DFT results

Within r2SCAN+rVV10, trigonal CrMo2O8 in P-3m1 (on the lattice of WMo2O8) is found to have a total magnetic moment per atom of 0.18 μB/atom.

orthorhombic chromium thiobromide in Pmmn was studied in rev-vdW-DF2, where its total magnetic moment per atom equals 1.00 μB/atom. In the lab, it shows a saturation moment per atom of 0.9167 μB (orthorhombic layered van der Waals, single crystal, in a saturating field, magnetization).

tetragonal RhCo3Ni2Cu6 in I4/mmm was studied in HISS, where its total magnetic moment per atom equals 0.83 μB/atom.

Within PBEsol, Fe2Pt in P-3m1 (at 10 GPa) is found to have a total magnetic moment per atom of 1.99 μB/atom.

Co2CuAl4 in C2/m was studied in HSE12s, where its total magnetic moment per atom equals 0.45 μB/atom.

Within PBEsol, orthorhombic Co4Al3Ge in Pmmm (-1% uniaxial strain along [001]) is found to have a total magnetic moment per atom of 0.17 μB/atom.

Within r2SCAN-L, orthorhombic CoAl2SO8 in Cmmm (-0.8% biaxial strain in the (001) plane) is found to have a total magnetic moment per atom of 0.08 μB/atom.

Within PBEsol, Fe5CoRh2 in I4/mmm is found to have a total magnetic moment per atom of 2.23 μB/atom.

orthorhombic Fe5Sn in Cmmm was studied in WC, where its total magnetic moment per atom equals 1.96 μB/atom.

tetragonal HfFePd6 in P4/mmm (-2.4% biaxial strain in the (001) plane) was studied in vdW-DF-cx, where its total magnetic moment per atom equals 0.53 μB/atom.

monoclinic CoPdNi4 in Pm was studied in PBEsol, where its total magnetic moment per atom equals 0.78 μB/atom.

Na4IrS4 in C2/m was studied in vdW-DF-cx (remark: not the ground state), where its total magnetic moment per atom equals 0.00 μB/atom.

Within HISS, tetragonal CaFeIrGe2 in I-4m2 (+0.75% biaxial strain in the (100) plane) is found to have a total magnetic moment per atom of 0.67 μB/atom.

MnIrO4 in P2/m (+2% biaxial strain in the (100) plane) was studied in mBEEF (remark: doubtful), where its total magnetic moment per atom equals 0.34 μB/atom.

tetragonal Ni3Mg in I4/mmm was studied in LDA, where its total magnetic moment per atom equals 0.23 μB/atom.

tetragonal Ce2PdIn8 in P4/mmm was studied in PBEsol+SOC, where its total magnetic moment per atom equals 0.10 μB/atom.